Calculated properties

In2SeS (space group No. 31), ε_biax = +0.8% in the (001) plane by PBE+D3 -> hole mass (harmonic mean over directions) 0.590 m_e
NbBiSn2O6, 2D slab, both in-plane lattice constants changed by +3.2% by PET-MAD-S 1.6 (machine-learned potential) -> energy relative to the unstrained cell 19.34 meV/atom, mean in-plane stress, positive in tension 3.502 N/m
Zn5Mg3S4Se4 (space group No. 6) by HSE06@PBE -> calculated band gap 2.93 eV
cubic cobalt diselenide by DFT-PBEsol (remark: doubtful) -> formation energy -0.36 eV/atom; vs experimental value: formation enthalpy -105.5 kJ/mol (298.15 K, selected mean of calorimetric and electrochemical cell values)
MgO (magnesium oxide) (space group No. 223) by SevenNet-l3i5 (machine-learned potential) -> volume 15.0 Å³/atom; vs experimental value: MgO (Fm-3m): volume 9.34 Å³/atom (diffraction)
HgAuAgSiSe4 (space group No. 82) by DFT (LDA) -> formation energy -0.15 eV/atom
CuSnCd2O4 (space group No. 99) by LDA+U -> density of states within about 0.2 eV of the Fermi level 0.167 states/eV per atom
RuIr2Co (space group C2/m), +0.8% biaxial strain in the (001) plane by MACE-MPA-0 (machine-learned potential) -> energy relative to the unstrained cell 3.282 meV/atom, mean in-plane stress, positive in tension 4.757 GPa
NbTi2HfSi8 (space group No. 38), ε_biax = +3% in the (001) plane by SevenNet-l3i5 (machine-learned potential) -> volume 15.5 Å³/atom
NbNaS2 (space group No. 194), ε_biax = -1.5% in the (11-20) plane by CHGNet 0.3.0 (machine-learned potential) -> energy relative to the unstrained cell 2.309 meV/atom, mean in-plane stress, positive in tension -1.370 GPa
In5AlAs6 (space group P-4m2) by PET-MAD-S 1.6 (machine-learned potential) -> lowest optical phonon at the zone centre (negative if imaginary) 40.26 cm⁻¹
MgSiN2 (space group P3m1) by GW (G₀W₀@PBE) -> calculated band gap 2.98 eV; vs experimental value: MgSiN2 (Pna21): band gap 5.6 eV (X-ray emission and absorption)